First-principles data

crystal  symmetry  case  lab value  method  result
CaNiH3 (calcium nickel hydride)  Pm-3m, cubic  -  -  r2SCAN meta-GGA  theoretical density 3.94 g cm⁻³; energy of cohesion 3.27 eV atom⁻¹; DOS at the Fermi level 0.163 per eV per atom
Ni2CoSe3 (nickel cobalt selenide)  P6_3/mmc, hexagonal  -  -  r2SCAN meta-GGA  theoretical density 6.96 g cm⁻³; energy of cohesion 3.90 eV atom⁻¹
KV3O5 (potassium vanadium oxide)  P-1, triclinic  -  -  r2SCAN+U  maximum magnetic moment on an individual atom 1.49 μB; saturation magnetization 0.00 T; energy gain of the FM state over the most stable alternative spin configuration -34.8 meV per magnetic atom
KInSe2 (potassium indium selenide)  R-3m, rhombohedral  -  KInSe2 (C2/c): optical gap = 2.71 eV (at an unstated temperature, from a Tauc plot of absorption, on a film)  HSE06 hybrid DFT  computed energy gap 2.05 eV
TaZnAl  Imma  -  -  r2SCAN meta-GGA  magnetic moment 0.00 μB per atom
Hg3Te2Br2  I213  -  band gap = 2.7 eV (cubic)  HSE06 hybrid DFT  computed energy gap 2.62 eV
Na2Mn9O18 (sodium manganese oxide)  Pbam, orthorhombic  -  -  r2SCAN+U  computed minimum direct energy gap 0.97 eV
Dy2SiTe  R3m  -  -  DFT (PBEsol)  average volume per atom 26.0 Å^3/atom
3C-silicon carbide  -  -  smallest direct gap = 6.0 eV (3C, 298 K)  HSE06 hybrid DFT  computed minimum direct energy gap 5.72 eV
Hf2ZnB2  P-6m2  -  -  DFT (PBE)  magnetic moment 0.00 μB per atom
Na2Ba2OTe2  I4/mmm, tetragonal  species: Na  -  r2SCAN+rVV10  energy to give off solid Na 1.24 eV per Na atom; mass of sodium liberated in step 1 relative to initial sample mass 5.2 %
Rb2AgMnCl6 (rubidium silver manganese chloride)  I4/mmm, tetragonal  -  -  DFT (PBE)  magnetic moment 0.40 μB per atom